{"compound": "FePbRu₂", "space_group": "Fm3̄m", "method": "PBE", "remark": "doubtful", "density of states within about 0.2 eV of the Fermi energy [states/eV per atom]": 0.548, "degree of spin polarisation around EF [%]": 46.81}
{"compound": "PbSiGe2", "space_group": "Pmm2", "system": "+4.5% uniaxial strain along [100]", "method": "rev-vdW-DF2", "remark": "doubtful", "density of states within about 0.2 eV of the Fermi energy [states/eV per atom]": 0.125}
{"compound": "HfIrSi₄Ti₂", "space_group": "Pm", "system": "ε_biax = +3% in the (001) plane", "method": "PBEsol", "density of states within about 0.2 eV of the Fermi energy [states/eV per atom]": 0.514, "elastic strain energy [meV per atom]": 18.68, "mean in-plane stress (negative in compression) [GPa]": 6.757}
{"compound": "IrMn₃Mo₃Pt", "space_group": "Pm", "system": "+4.5% equibiaxial strain in (001), other strain components zero", "method": "LDA", "density of states within about 0.2 eV of the Fermi energy [states/eV per atom]": 1.202, "elastic strain energy [meV per atom]": 101.3, "mean in-plane stress (negative in compression) [GPa]": 24.64}
{"compound": "AsGaInN", "space_group": "P3m1", "system": "+1% equibiaxial strain in (112̄0), other strain components zero", "method": "PBEsol", "density of states within about 0.2 eV of the Fermi energy [states/eV per atom]": 0.114, "elastic strain energy [meV per atom]": 1.923, "mean in-plane stress (negative in compression) [GPa]": 2.003}
{"compound": "N₄NbTa₂Zr", "space_group": "Cmmm", "system": "at a pressure of 3 GPa", "method": "r2SCAN", "density of states within about 0.2 eV of the Fermi energy [states/eV per atom]": 0.367}
{"compound": "B₄V₃", "space_group": "Immm", "system": "ε_biax = +1% in the (010) plane", "method": "r2SCAN", "density of states within about 0.2 eV of the Fermi energy [states/eV per atom]": 0.387, "elastic strain energy [meV per atom]": 3.534, "mean in-plane stress (negative in compression) [GPa]": 6.675}
{"compound": "Ag", "space_group": "Fm-3m", "system": "+2% uniaxial strain along [001]", "method": "revPBE+D3(BJ)", "density of states within about 0.2 eV of the Fermi energy [states/eV per atom]": 0.257, "Fermi velocity averaged over the Fermi surface [10⁵ m/s]": 14.47, "elastic strain energy [meV per atom]": 0.521, "applied uniaxial stress (σ > 0 for tension) [GPa]": 1.205}
{"compound": "Mn₃Sn", "space_group": "I4/mmm", "system": "ε_biax = +1.2% in the (001) plane", "method": "PBE", "density of states within about 0.2 eV of the Fermi energy [states/eV per atom]": 0.599, "Fermi velocity averaged over the Fermi surface [10⁵ m/s]": 2.699, "degree of spin polarisation around EF [%]": -67.08, "largest atomic spin magnetic moment [μ_B]": 3.149, "experiment": "unstrained Mn3Sn (P63/mmc): ordered moment 3 μB (for Mn, by neutron diffraction)"}
{"compound": "ordered Sn₀.₂Ge₀.₂Si₀.₆", "space_group": "R3m", "method": "PBEsol", "density of states within about 0.2 eV of the Fermi energy [states/eV per atom]": 0.076}
{"compound": "δ-NNb", "system": "at a pressure of 4 GPa", "method": "r2SCAN", "density of states within about 0.2 eV of the Fermi energy [states/eV per atom]": 0.431, "Fermi velocity averaged over the Fermi surface [10⁵ m/s]": 8.883}
{"compound": "CNbZr", "space_group": "P2/m", "method": "SCAN", "density of states within about 0.2 eV of the Fermi energy [states/eV per atom]": 0.616}
{"compound": "YAg3C", "space_group": "Pm-3m", "method": "PBEsol", "density of states within about 0.2 eV of the Fermi energy [states/eV per atom]": 0.751}
{"compound": "CN₂NbTa₂", "space_group": "P3m1", "method": "optB88-vdW", "density of states within about 0.2 eV of the Fermi energy [states/eV per atom]": 0.401}
{"compound": "AlAuO₂", "space_group": "P3m1", "method": "LAK", "remark": "doubtful", "density of states within about 0.2 eV of the Fermi energy [states/eV per atom]": 0.444}
{"compound": "C₃GePb₄", "space_group": "R3m", "method": "r2SCAN", "density of states within about 0.2 eV of the Fermi energy [states/eV per atom]": 0.205}
{"compound": "ReSiTi", "space_group": "P6̄2m", "system": "under uniaxial strain of +2% in the [0001] direction", "method": "PBE", "density of states within about 0.2 eV of the Fermi energy [states/eV per atom]": 0.261, "elastic strain energy [meV per atom]": 4.539, "applied uniaxial stress (σ > 0 for tension) [GPa]": 4.928}
{"compound": "BiCoS3", "space_group": "P4mm", "system": "+2% uniaxial strain along [001]", "method": "PBE", "density of states within about 0.2 eV of the Fermi energy [states/eV per atom]": 0.756}
{"compound": "rutile O₂V", "space_group": "P4₂/mnm", "method": "PW91", "density of states within about 0.2 eV of the Fermi energy [states/eV per atom]": 0.512, "degree of spin polarisation around EF [%]": 96.53, "largest atomic spin magnetic moment [μ_B]": 0.944}
{"compound": "breithauptite (NiSb)", "space_group": "P63/mmc", "system": "+0.75% biaxial strain in the (0001) plane", "method": "PBE", "density of states within about 0.2 eV of the Fermi energy [states/eV per atom]": 0.590, "Fermi velocity averaged over the Fermi surface [10⁵ m/s]": 6.092, "elastic strain energy [meV per atom]": 1.300, "mean in-plane stress (negative in compression) [GPa]": 1.372}
{"compound": "CoO₂", "system": "two-dimensional structure", "method": "WC", "density of states within about 0.2 eV of the Fermi energy [states/eV per atom]": 0.667, "degree of spin polarisation around EF [%]": -88.37, "largest atomic spin magnetic moment [μ_B]": 0.747}
{"compound": "Pd3Ru2PtSi3", "space_group": "Amm2", "system": "+2% biaxial strain in the (001) plane, other dimensions held", "method": "LAK", "density of states within about 0.2 eV of the Fermi energy [states/eV per atom]": 0.509}
{"compound": "Pt2ZrGeN4", "space_group": "Cm", "method": "r2SCAN", "density of states within about 0.2 eV of the Fermi energy [states/eV per atom]": 0.390}
{"compound": "Cu₃Ni₃Sn₂", "space_group": "Pmm2", "system": "ε_biax = +2.4% in the (001) plane", "method": "LDA", "density of states within about 0.2 eV of the Fermi energy [states/eV per atom]": 0.483, "elastic strain energy [meV per atom]": 9.118, "mean in-plane stress (negative in compression) [GPa]": 4.768}
{"compound": "CrHfN₂", "space_group": "P3̄m1", "method": "AM05", "density of states within about 0.2 eV of the Fermi energy [states/eV per atom]": 0.354, "Fermi velocity averaged over the Fermi surface [10⁵ m/s]": 3.718, "degree of spin polarisation around EF [%]": 26.60, "largest atomic spin magnetic moment [μ_B]": 2.332}
{"compound": "O₆TiY₃", "space_group": "P6̄2m", "system": "+2% equibiaxial strain in (0001), other strain components zero", "method": "r2SCAN", "density of states within about 0.2 eV of the Fermi energy [states/eV per atom]": 0.399, "degree of spin polarisation around EF [%]": 79.74, "largest atomic spin magnetic moment [μ_B]": 0.667, "mean in-plane stress (negative in compression) [GPa]": 4.264}
{"compound": "LiAgGa2", "space_group": "Fm-3m", "method": "r2SCAN", "density of states within about 0.2 eV of the Fermi energy [states/eV per atom]": 0.276}
{"compound": "CGePbSn", "space_group": "P3m1", "system": "ε_biax = +3% in the (0001) plane", "method": "PBE", "density of states within about 0.2 eV of the Fermi energy [states/eV per atom]": 0.229}
{"compound": "CoNi₂Ru", "space_group": "C2/m", "method": "LAK", "density of states within about 0.2 eV of the Fermi energy [states/eV per atom]": 1.369, "Fermi velocity averaged over the Fermi surface [10⁵ m/s]": 2.552}
{"compound": "Al₅Cu₂Ni₃", "space_group": "P4/mmm", "system": "under uniaxial strain of -3% in the [110] direction", "method": "PBEsol", "remark": "doubtful: the k-mesh, or the interpolation on it, may be too coarse", "density of states within about 0.2 eV of the Fermi energy [states/eV per atom]": 0.268}
{"compound": "Al₂Ba₃Sn₂", "space_group": "Immm", "system": "ε_biax = +2.4% in the (001) plane", "method": "PBEsol", "density of states within about 0.2 eV of the Fermi energy [states/eV per atom]": 0.378, "elastic strain energy [meV per atom]": 8.291, "mean in-plane stress (negative in compression) [GPa]": 1.593}
{"compound": "Ga3AsSb2", "space_group": "P3m1", "system": "+3.6% uniaxial strain along [1-100]", "method": "PBEsol", "density of states within about 0.2 eV of the Fermi energy [states/eV per atom]": 0.034, "elastic strain energy [meV per atom]": 8.438, "applied uniaxial stress (σ > 0 for tension) [GPa]": 2.932}